Computed values

We ran LDA on tetragonal PbTiO₃ (P4mm) and found that its volume is 12.1 Å3/atom. In the lab, it shows a volume of 12.67 Å³/atom (158 K, diffraction).
When Pb3HfTi2S9 (Cmmm) is calculated with SevenNet-l3i5 (machine-learned potential), the frequency of the lowest Γ-point optical mode (negative values denote imaginary frequencies) is -107.0 cm^-1.
We ran rev-vdW-DF2 on SnWS₄ (P2/m) and found that its frequency of the lowest Γ-point optical mode (negative values denote imaginary frequencies) is -46.81 cm^-1.
When Ba₂FeNbO₆ (P4/mmm) is calculated with HSEsol (remark: not the ground state), the largest atomic spin magnetic moment is 4.019 μ_B.
We ran LDA on FeTi₂S₄ (C2/m) (biaxially strained by +3% in the (001) plane) and found that its strain energy is 21.37 meV/atom and its average in-plane stress (tensile positive) is 7.558 GPa.
We ran PBE on NaBiSe₂ (Fd3̄m) and found that its mass density is 5.889 g/cm³, its average nearest-neighbor distance ⟨dNN⟩ is 2.998 Å and its lattice parameter a is 12.07 Å. Experiment gives NaBiSe2 (NaCl type, disordered cations, Fm-3m) a density of 6.4 g/cm³ (powder, pycnometer).
When MgHgS₂ (R3m) (biaxially strained by -3.6% in the (0001) plane) is calculated with HSE06@PBE, the calculated band-gap energy is 1.75 eV.
When AgCuIn₂Se₄ (Fmm2) is calculated with PBEsol, the volume is 26.3 Å3/atom.
We ran PET-OMat-S (machine-learned potential) on TlInTi₂S₆ (Pmm2) (remark: doubtful: it relaxed to a cell whose proportions differ from the given one's by over 8%) and found that its bulk modulus is 12 GPa.
We ran r2SCAN+rVV10 on WRe3O12 (Pmm2) (remark: doubtful) and found that its average DOS within approximately ±0.4 eV of the Fermi level is 0.302 states/eV per atom.
We ran PBEsol0 on In₄AlAs₅ (R3m) and found that its calculated band-gap energy is 1.09 eV.
We ran PBE on CdZnO₂ (Pmc2₁) and found that its volume is 14.6 Å3/atom.
When AlB2-type HfB2 (P6/mmm) is calculated with PBEsol, the bulk modulus is 262 GPa. In the lab, it shows a bulk modulus of 210 GPa (298 K, derived from measured Young's and shear moduli; common value for TiB2, ZrB2 and HfB2).
When In5Sb4Bi (Cm) is calculated with PET-OMat-S (machine-learned potential), the polycrystalline shear modulus in the Voigt-Reuss-Hill approximation is 13.95 GPa, the VRH Young's modulus is 36.76 GPa, the Poisson's ratio νH in the Hill approximation is 0.317, the longitudinal acoustic velocity (polycrystalline average) is 3.033 km/s, the polycrystalline transverse sound velocity is 1.570 km/s and the elastic-constant Debye temperature TD is 156.7 K.
When anatase-type SnO₂ is calculated with PBE+D3, the calculated band-gap energy is 1.38 eV. Experimentally, SnO2 (tetragonal, P42/mnm) has a band gap of 3.6 eV.
We ran PBE+D3(BJ) on NaAuF₄ (I4/mcm) (remark: doubtful) and found that its electron effective mass is 2.30 m_e.